Calculated properties

crystal, symmetry, case, method, remark, result, experiment
tetragonal AgV3Zn8, P4/mmm, -, MACE-MPA-0 (machine-learned potential), -, G_Hill 55.23 GPa; aggregate Young's modulus Y (VRH) 142.8 GPa; c11 157.3 GPa; c12 92.43 GPa; c13 95.47 GPa; c33 149.9 GPa, -
trigonal S6SnTaTi, P3m1, -, LDA (VWN), -, electronic DOS in a window of about ±0.2 eV centered on the Fermi energy 0.288 states/eV per atom, -
InGaPBi, Pmm2, -, PET-OMat-S (machine-learned potential), without LO-TO splitting, ω_max(Γ) 276 cm^-1, -
AlHO2, -, "2D sheet, +2.4% in-plane uniaxial strain perpendicular to the shortest lattice vector, other dimensions fixed", HSEsol, "doubtful: the run may have ended in a false, metastable or unconverged electronic or spin state", VBM depth below vacuum 7.1 eV, -
cubic TaZr, Pm-3m, -, r2SCAN, -, electronic DOS in a window of about ±0.2 eV centered on the Fermi energy 1.858 states/eV per atom; ⟨v_F⟩ 4.286 10⁵ m/s; E − E(P-3m1) -32.63 meV/atom, -
orthorhombic ordered W0.25Mo0.75S2, Pmm2, (010)-plane biaxial strain: +1%, GFN1-xTB (tight binding), doubtful: it relaxed to a cell whose proportions differ from the given one's by over 8%, electron effective mass 0.80 mₑ, -
trigonal GeInSSc, P3m1, -, vdW-DF-cx, -, minimum optical phonon frequency ω_min at the Γ point (imaginary modes negative) 80.00 cm^-1, -
trigonal BeS4Zn3, P3m1, (11-20)-plane biaxial strain: +1%, PBE0@PBE, -, theoretical E_g (direct) 4.413 eV, -
tetragonal CuGe2, I4/mcm, relaxed from Fmmm, PBE, -, electronic DOS in a window of about ±0.2 eV centered on the Fermi energy 0.350 states/eV per atom, -
rutile-type O2Ru, -, -, r2SCAN, without LO-TO splitting, ω_max(Γ) 711 cm^-1, "highest zone-centre phonon 716 cm⁻¹ (rutile, single crystal, B2g, highest of Raman-active modes only, Raman scattering)"
cubic Ag2GeZn, Fm-3m, -, PW91, -, mean atomic volume 18 Å^3/atom, -
tetragonal InN5Sc2Y2, I4/mmm, -, PBE, -, mean atomic volume 13 Å^3/atom, -
rhombohedral ordered W0.5Mo0.5Zn6, R-3m, (0001)-plane biaxial strain: -1.5%, PBE, -, theoretical band-gap energy 0.0 eV, -
rhombohedral Cr3Si4Ta, R3, +2% [0001] uniaxial strain, revPBE, -, "electronic DOS in a window of about ±0.2 eV centered on the Fermi energy 0.933 states/eV per atom; E(ε) − E(0) 4.388 meV/atom; σ (uniaxial, tension positive) 5.132 GPa", -
beta-NNb2, P-31m, "(0001)-plane biaxial strain: +2.4%, cell clamped out of plane", vdW-DF-cx, -, electronic DOS in a window of about ±0.2 eV centered on the Fermi energy 0.417 states/eV per atom, -
tetragonal Cd2GaNi3, P4/mmm, -, PBEsol, -, electronic DOS in a window of about ±0.2 eV centered on the Fermi energy 0.502 states/eV per atom, -
ordered W0.5Mo0.5S2, -, "2D sheet, in-plane uniaxial ε = +1.5%, ⊥ shortest lattice translation", r2SCAN, -, "E(ε) − E(0) 2.768 meV/atom; in-plane uniaxial stress (+ tensile, − compressive) 1.997 N/m", -
monoclinic FeLiO7P2, P2_1, -2% [001] uniaxial strain, PBE, not the ground state, distance from P to its farthest first-shell neighbor 1.622 Å; mean lateral strain ε_lat 0.751 %, -
tetragonal Co2NiRuSi8, P4/mmm, under an applied pressure of 4 GPa, LAK, -, mean atomic volume 13 Å^3/atom, -
monoclinic FeMn2Ni, P2/m, (001)-plane biaxial strain: +0.8%, CHGNet 0.3.0 (machine-learned potential), -, mean atomic volume 11 Å^3/atom, -
trigonal ordered In0.25Ga0.25Al0.5P, P3m1, -, PBE+D3(BJ), -, formation enthalpy -0.4 eV atom⁻¹, -
hexagonal LuNi5, P6/mmm, -1% [1-100] uniaxial strain, PBE, -, "electronic DOS in a window of about ±0.2 eV centered on the Fermi energy 1.019 states/eV per atom; spin polarization P close to the Fermi level -33.08 %; maximum site-projected spin moment 0.371 μ_B; E(ε) − E(0) 0.801 meV/atom; σ (uniaxial, tension positive) -1.951 GPa", -
chalcopyrite AgInS2, -, -, PBE, -, compression modulus 52 GPa, bulk modulus 54.1 GPa (chalcopyrite)
hexagonal B4N3P, P-6m2, -, HSEsol, -, theoretical band-gap energy 0.4 eV, -
monoclinic CoGe2Ni3Si2, Pm, constrained to the CoPt3Ge2Si2 lattice, PBEsol, -, mean nearest-neighbour distance 2.374 Å; mean distance d_avg of the 10 nearest atoms from the Ni site 2.653 Å, -
monoclinic Cu2InO4Sc, C2/m, +1.5% [001] uniaxial strain, HSE06, -, theoretical band-gap energy 2.5 eV, -
monoclinic ordered Sn0.8Ge0.2S0.6Te0.4, Cm, +3% [010] uniaxial strain, PBEsol, -, distance from Te to its farthest first-shell neighbor 3.208 Å; mean lateral strain ε_lat -1.022 %, -
hexagonal As2CCa3Ti, P-6m2, under an applied pressure of 1 GPa, r2SCAN, not the ground state, electronic DOS in a window of about ±0.2 eV centered on the Fermi energy 0.500 states/eV per atom; spin polarization P close to the Fermi level 12.02 %; maximum site-projected spin moment 0.619 μ_B, -
L12 AgPt3, Pm-3m, -, PBEsol, doubtful, ⟨v_F⟩ 4.036 10⁵ m/s, -
rhombohedral FeLaO3, R-3c, under an applied pressure of 8 GPa, PBEsol, -, mean atomic volume 11 Å^3/atom, FeLaO3 (Pnma) at ambient pressure: volume 12.11 Å³/atom (diffraction)
monoclinic ordered Hf0.75Zr0.25S1.5Se0.5, Pm, -, LDA, doubtful: the gap is so narrow that the bands may be inverted, electron effective mass 0.39 mₑ, -
rhombohedral ordered Sc0.5Al0.5N, R-3m, (0001)-plane biaxial strain: +1%, CHGNet 0.3.0+D3(BJ) (machine-learned potential), -, mean atomic volume 10 Å^3/atom, -